crystal; space group; system; functional; volume per atom [Å³ per atom]; observed
manganese disulphide; R-3m, rhombohedral; -; r²SCAN; 21.4; MnS2 (Pa-3): volume 18.76 Å³/atom (diffraction)
GaHfO6Ta; P312, trigonal; -; r²SCAN+rVV10; 11.0; -
BN4PZn2; I-4, tetragonal; -; r²SCAN+rVV10; 8.9; -
Ra4Sr2Bi2O11; C2; -; r²SCAN; 18.3; -
B1 lanthanum mononitride; -; -; r²SCANh; 18.6; volume 18.62 Å³/atom (diffraction)
H3MnZr; Cmcm, orthorhombic; -; GGA-PBE; 8.2; -
CdCl6Cs2Pd; Fm-3m, cubic; -; r²SCAN; 27.6; -
Cs2Po2Pt; Cmc2_1, orthorhombic; NSP calculation; r²SCAN+rVV10; 41.3; -
Mg3Tm; Fm-3m, cubic; -; r²SCAN; 23.8; -
Cl5MoTl3; Pc, monoclinic; -; r²SCAN+U+rVV10; 28.5; -
Cs2CuF6; I4/mmm, tetragonal; -; GGA-PBE; 21.3; Cs2CuF6 (Fm-3m): volume 19.41 Å³/atom (diffraction)
B12Co2V5; Immm, orthorhombic; -; GGA-PBE; 7.8; -
GeLaNdS; I-4m2, tetragonal; -; r²SCAN+rVV10; 27.0; -
NSeU; P4/nmm, tetragonal; -; r²SCAN; 17.4; -
Fe2N3W; P-6m2, hexagonal; -; r²SCAN; 9.7; -
Cl2LaO2Y; Pmma, orthorhombic; -; r²SCAN; 18.3; -
BeK4P2; R-3m, rhombohedral; -; LAK; 31.8; volume 32.36 Å³/atom (diffraction)
Na2SrHgP2; Pmc21; -; r²SCAN+rVV10; 23.0; -
Ca3CCl2; Immm; -; r²SCAN+rVV10; 21.4; -
Cd3MgSe4; I-42m, tetragonal; -; r²SCAN+rVV10; 27.8; -
Cs2O7Sm4; R32, rhombohedral; -; r²SCAN; 27.4; -
BeSiSr; P6_3/mmc, hexagonal; -; r²SCAN; 21.6; -
IrPb; P6_3/mmc, hexagonal; -; r²SCAN; 21.0; volume 19.21 Å³/atom (diffraction)
AlFeK2O4; Pc, monoclinic; -; r²SCAN+U; 15.3; -